First-principles data

At the PET-OMat-S (machine-learned potential) level, ZnCoCrSi (space group F-43m, No. 216) (at a pressure of 6 GPa) shows a mean atomic volume of 11.8 Å^3/atom.

At the PET-OMat-S (machine-learned potential) level, FeCoN2 (space group P-4m2, No. 115) (+0.8% isotropic strain within the (001) plane) shows a mean atomic volume of 9.5 Å^3/atom.

According to WC, WC-type VC (+1% isotropic strain within the (0001) plane) has a mean atomic volume of 9.3 Å^3/atom. As measured, unstrained VC (Fm-3m) has a volume of 9.14 Å³/atom (diffraction).

At the r²SCAN level, AgCoRhNb (space group Pmmm, No. 47) (+1% isotropic strain within the (001) plane) shows a mean atomic volume of 14.5 Å^3/atom.

At the r²SCAN level, PbK2ClF6 (space group Fm-3m, No. 225) (at a pressure of 1 GPa) shows a mean atomic volume of 20.4 Å^3/atom.

At the GGA-PBE level, AlSc3N4 (space group R-3m, No. 166) shows a mean atomic volume of 10.8 Å^3/atom.

At the GGA-PBEsol level, AlHf2C3 (space group P-3m1, No. 164) shows a mean atomic volume of 11.5 Å^3/atom.

According to SevenNet-0 (machine-learned potential), GaMnPt2 (space group Fm-3m, No. 225) has a mean atomic volume of 15.1 Å^3/atom.

At the GGA-PBEsol level, TiSnSr2O6 (space group I4/m, No. 87) shows a mean atomic volume of 12.5 Å^3/atom.

At the AM05 level, C15 TaV2 (space group Fd-3m) (+2% uniaxial strain along [001]) shows a mean atomic volume of 14.7 Å^3/atom. Experiment gives unstrained TaV2 (Fd-3m) a volume of 15.29 Å³/atom (diffraction).

According to GGA-PBEsol, MgCa3F8 (space group Cmmm, No. 65) (-2% isotropic strain within the (010) plane) has a mean atomic volume of 12.2 Å^3/atom.

At the GGA-PBEsol level, RuFe7 (space group P-6m2, No. 187) (at a pressure of 4 GPa) shows a mean atomic volume of 10.2 Å^3/atom.

According to EAM (force field), Mo3W (space group P2/m, No. 10) (+2.4% strain applied along the [001] axis) has a mean atomic volume of 15.9 Å^3/atom.

At the SevenNet-l3i5 (machine-learned potential) level, Pb3Al (space group P-6m2) shows a mean atomic volume of 29.1 Å^3/atom.

At the LDA level, h-BN (space group P6_3/mmc, No. 194) (+0.5% isotropic strain within the (0001) plane) shows a mean atomic volume of 8.8 Å^3/atom. When unstrained BN (P63/mmc) is measured, the volume is 9.04 Å³/atom (diffraction).

At the MACE-MPA-0 (machine-learned potential) level, Zr3Ti2O10 (space group R-3m, No. 166) (at a pressure of 2 GPa) shows a mean atomic volume of 10.6 Å^3/atom.

According to r²SCAN, ReMgN2 (space group P6_3/mmc, No. 194) has a mean atomic volume of 9.8 Å^3/atom.

According to MEAM (force field), Si7C3 (space group R3m, No. 160) (+0.75% isotropic strain within the (0001) plane) has a mean atomic volume of 14.2 Å^3/atom.

According to rigid-ion Morse (force field), BaSrZr2O6 (space group P4/mmm) (at 2 GPa) has a mean atomic volume of 14.4 Å^3/atom.

At the vdW-DF2 level, rock-salt BaSe (space group Fm-3m, No. 225) (at a pressure of 1 GPa) shows a mean atomic volume of 38.4 Å^3/atom. In the lab, BaSe (Fm-3m) at ambient pressure shows a volume of 35.94 Å³/atom (diffraction).

According to GGA-PBEsol, TiPtCuAl3 (space group Amm2) has a mean atomic volume of 14.4 Å^3/atom.

At the PBE+D3(BJ) level, Mg2SbS2 (space group P6_3/mmc, No. 194) shows a mean atomic volume of 23.0 Å^3/atom.

According to GGA-PBEsol, Li2SbNbO6 (space group R-3, No. 148) (-0.75% strain applied along the [0001] axis) has a mean atomic volume of 10.5 Å^3/atom.

At the PET-OMAD-S (machine-learned potential) level, InTl (space group R-3m, No. 166) shows a mean atomic volume of 27.1 Å^3/atom.